Task: estimate the hybrid DFT (HSE06) result for the (10$\bar{1}$0) surface plane of trigonal ScAl$_{3}$O$_{6}$ (space group P$\bar{3}$m1) (5.4 Å film).
Answer: calculated lowest direct bandgap 4.634 eV

Q: What does DFT (r2SCAN) give for chalcopyrite MgSiN$_{2}$?
A: The calculated lowest direct bandgap is 4.258 eV.
As measured, MgSiN2 (Pna21) has a smallest direct gap of 6.35 eV (film, optical transmittance).

Q: What does HSE06@PBE give for the (111) surface plane of cubic SrH$_{2}$ (space group Fm$\bar{3}$m) (10.2 Å film)?
A: The calculated lowest direct bandgap is 3.913 eV.

Task: estimate the HSE03 result for the (100) surface of Zn5S2Se2Te (space group Imm2) (4.0 Å film).
Answer: calculated lowest direct bandgap 2.606 eV

Q: What does HSE03 give for the (11$\bar{2}$0) surface plane of trigonal ScGaAlN$_{3}$ (space group P3m1) (4.8 Å film)?
A: The calculated lowest direct bandgap is 2.305 eV.

Task: estimate the rev-vdW-DF2 result for a free-standing 2D crystal of monoclinic ordered WS$_{1.5}$Se$_{0.5}$ (space group Pm) (2 layers).
Answer: calculated lowest direct bandgap 1.620 eV

Q: What does PBE0@PBE give for the (110) surface plane of zinc-blende CdS (space group F$\bar{4}$3m) (10.4 Å film)?
A: The calculated lowest direct bandgap is 3.223 eV.
In experiments on bulk CdS (sphalerite, F-43m), the band gap is 2.4 eV.

Task: estimate the DFT (PBE) result for the (100) surface plane of orthorhombic ordered GaAs$_{0.8}$Sb$_{0.2}$ (space group Imm2) (8.1 Å film).
Answer: calculated lowest direct bandgap 0.931 eV